trigonal Mg$_{2}$SiO$_{4}$ (space group P$\bar{3}$m1), substitutional Ni on the Si site (NiSi), 1-in-6 replacement
functional: DFT-PBEsol
substitution energy: 8.66 eV

Ni3In (space group P63/mmc), (10-10) surface, 9.1 Å film
functional: DFT-r2SCAN
net magnetic moment: 0.26 μB/atom

RbSO2H (space group No. 12), neutral oxygen-site vacancy (V_O) (site 2 of 3), 40-atom simulation cell, with respect to the elemental phases
functional: DFT-PBEsol
formation energy: 2.82 eV

Sr2VN3 (space group C2/c), Ti substituting for V, 1 in 4
functional: DFT-HSE06
computed widest gap near the Fermi level: 2.017 eV
computed gap between filled and empty levels: 0.000 eV
net spin moment of the cell: 1 μB
largest spin moment on one atom: 0.187 μB

Al3B4O12Tm (space group R32)
functional: DFT-HSE06
computed gap between filled and empty levels: 4.618 eV
largest spin moment on one atom: 1.963 μB

Al2Si2O7 (space group C2/m), (010) surface, 8.1 Å film
functional: DFT (LDA)
electron affinity: 3.26 eV

Ag2CdSnTeS2Se (space group Cm)
functional: PET-OMat-S+D3(BJ) (machine-learned potential)
transverse speed of sound in a polycrystal: 1.486 km/s
elastic Debye temperature: 166.6 K

orthorhombic SnMnCs$_{2}$Te$_{4}$(001) surface (space group Fddd), t$_{film}$ = 12.7 Å
functional: DFT-PBEsol
mean distance to the nearest neighbour: 3.012 Å
distance between the film's outermost nuclei: 9.519 Å
shortest distance between two atoms: 2.717 Å

tetragonal ordered In$_{0.5}$Ga$_{0.5}$N (space group P$\bar{4}$m2), neutral In antisite on the Ga site (InGa), 32 atoms/cell
functional: DFT-PBEsol
computed widest gap near the Fermi level: 0.250 eV
computed gap between filled and empty levels: 0.250 eV
measured: In0.5Ga0.5N (alloy, wurtzite, P63mc): band gap = 1.75 eV (film, 295 K, optical absorption)

Mg2Ni3O8 (space group C2/m)
functional: DFT-r2SCAN
volume: 9.6 Å³/atom

monoclinic Nb$_{2}$Ca$_{2}$O$_{7}$(110) surface (space group C2/m), t$_{film}$ = 5.5 Å
functional: DFT-HSE06
ionization energy: 7.90 eV

YZr5N6 (space group C2/m), neutral Zr vacancy (site 2 of 3), 36-atom cell, from the pure elements
functional: WC
remark: doubtful: it includes the strain energy of another functional's geometry
formation energy: 3.70 eV

tetragonal NbYO$_{4}$ (space group I4$_{1}$/amd)
functional: DFT-r2SCAN
mean electron effective mass: 1.03 m_e

Sc6As2S (space group C2/m), (010) surface, 3.7 Å film
functional: PET-OMAD-S (machine-learned potential)
surface energy: 1.28 J/m2

trigonal B$_{3}$P$_{2}$Sb (space group P3m1), substitutional Si on the P site (SiP) (site 4 of 4), 1-in-16 replacement
functional: DFT-r2SCAN
lattice constant a: 3.381 Å
lattice constant c: 16.69 Å
mean distance from the doped site to its 4 nearest neighbours: 2.052 Å
change in volume per atom: 0.048 %

Ni2AgSn (space group Ama2), (100) surface, 6.6 Å film
functional: DFT-HSE06
computed band gap: 0.00 eV